DFT results

* Cd3CaS4 (P-43m): r2SCAN+rVV10 bulk modulus B 57 GPa
* WBi2O6 (C2/m): r2SCAN+rVV10 average volume per atom 13.7 Å³/atom [experiment: volume = 14.40 Å³/atom (diffraction)]
* Ti4CaN6 (Cmcm): r2SCANh calculated band gap 1.12 eV
* Sn2CdBeP4 (I-4): hybrid DFT (HSE06) average volume per atom 22.4 Å³/atom
* Sc6BiSe3 (P2_1/m), (20-3) surface plane: DFT (r2SCAN) γ_surf 0.84 J/m2
* V4Ni2O9 (P-3c1): r2SCAN+rVV10 shear modulus G 85 GPa, Young's modulus (Y) 227 GPa
* Zr6PdBi2 (P-62m), interstitial O: DFT (r2SCAN) binding energy of a single interstitial O atom 4.80 eV, volume occupied by a single inserted O atom 8.2 Å3, M_tot(host cell + one O atom) − M_tot(host cell) 0.00 μB
* La32PN31 (P4mm): r2SCANh formation enthalpy -1.54 eV atom⁻¹
* 1T-ZrS2, (0001) surface plane: r2SCAN+rVV10 γ_surf 0.16 J/m2
* ZrHf2N (C2/c), (11-1) surface plane: DFT (r2SCAN) γ_surf 2.13 J/m2
* Pd7Al3 (C2/m), interstitial H: DFT (r2SCAN) binding energy of a single interstitial H atom -0.04 eV, volume occupied by a single inserted H atom 2.3 Å3, M_tot(host cell + one H atom) − M_tot(host cell) 0.00 μB
* Al2AuNb (P4/mmm), (001) surface plane, slab: large: DFT (r2SCAN) H adsorption energy (r2SCAN) 0.05 eV
* Cd2BeTe3 (Cmc21): G0W0 with spin-orbit coupling calculated band gap 2.35 eV
* IrAg3La2Ca3F18 (Pm): PBE0 magnetic moment per atom 0.00 μB/atom
* WSc3O7 (C222_1): DFT (r2SCAN) largest atom-resolved magnetic moment 0.36 μB, saturation magnetisation μ_0M_s 0.00 T, ferromagnetic stabilization energy relative to the lowest competing magnetic order -13 meV per magnetic atom
* NiMoP (Pnma), (111) surface plane, no spin: DFT (r2SCAN) γ_surf 1.76 J/m2